HSE06 gives ordered Sb2Te1.5S1.5 (space group No. 160) a calculated least direct gap of 0.49 eV.

HSE06 gives GeI2 (space group No. 166) a calculated least direct gap of 2.61 eV. Experiment gives GeI2 (P-3m1) a band gap of 2.59 eV (optical measurement).